Computed values

At the PET-OMat-S (machine-learned potential) level, hexagonal Y$_2$O$_3$ (space group P$\bar{3}$m1) (remark: without LO-TO splitting) shows a top optical phonon of 485 cm⁻¹. Measurements on Y2O3 (Ia-3) find a highest zone-centre phonon of 592 cm⁻¹ (powder, Raman).
At the SevenNet-l3i5+D3(BJ) (machine-learned potential) level, ScIn$_3$O$_6$ (space group R32) (R32 atomic arrangement with 38% mixed pairs) shows a volume of 12.7 Å³ per atom.
According to PBE+D3, Cd2SSe (space group R-3m) (+0.8% biaxial strain in the (0001) plane) has a volume of 21.9 Å³ per atom.
At the PBE level, ordered Si$_{0.25}$Ge$_{0.75}$ (space group P$\bar{4}$m2) (ε$_{biax}$ = +3.6% in the (001) plane) shows a volume of 24.1 Å³ per atom.
According to PET-OMat-S (machine-learned potential), Ru$_3$RhCo$_2$Al$_6$ (space group Cmmm) (ε$_{biax}$ = +0.8% in the (001) plane) has an energy relative to the unstrained cell of 1.717 meV/atom and a mean in-plane stress, positive in tension of 2.633 GPa.
At the PBE level, In$_4$O$_4$SeTe (space group C2/m) (using the Bi$_4$O$_4$SeTe cell parameters) shows a density of states within about 0.2 eV of the Fermi level of 0.259 states/eV per atom.
At the PBE+D3(BJ) level, ScSbSeTe$_2$ (space group R3m) (-3% (0001) biaxial strain, out-of-plane dimension fixed) shows an energy relative to the unstrained cell of 18.19 meV/atom and a mean in-plane stress, positive in tension of -3.684 GPa.
At the PBE+D3(BJ) level, ordered In$_{0.25}$Ga$_{0.75}$Te (space group P3m1) (ε$_{biax}$ = +4.5% in the (0001) plane) shows a strain normal to the (0001) plane of -2.689 %.
At the HSE06@PBE level, γ-Si$_3$N$_4$ (space group Fd$\bar{3}$m) (6 GPa) shows a computed band gap of 4.83 eV. Experimentally, Si3N4 (c (cubic), Fd-3m) at ambient pressure has a band gap of 4.8 eV.
At the HSE06+D3(BJ) level, ordered Cd$_{0.5}$Zn$_{0.5}$O (space group P3m1) shows a computed smallest direct gap of 1.470 eV.
At the r²SCAN level, Ti2N2O (space group Cmc21) shows a lowest optical phonon at the zone centre (negative if imaginary) of 116.2 cm⁻¹.
According to GW (G0W0 from PBE), GeSiC2 (space group P63mc) has a computed band gap of 3.04 eV.
At the CHGNet 0.3.0 (machine-learned potential) level, Ti2GeO6 (space group C222) (+1.2% uniaxial strain along [100]) shows an energy relative to the unstrained cell of 0.285 meV/atom and a uniaxial stress, positive in tension of 0.395 GPa.
According to r²SCAN, In$_7$AlN$_7$As (space group Pm) has a volume of 16.2 Å³ per atom.
At the HSE06@PBE level, YAlO3 (space group R32) shows a computed smallest direct gap of 6.014 eV.
According to PBE, ordered Hf$_{0.25}$Zr$_{0.75}$C (space group C2/m) (ε$_{biax}$ = +3% in the (010) plane) has a volume of 13.5 Å³ per atom.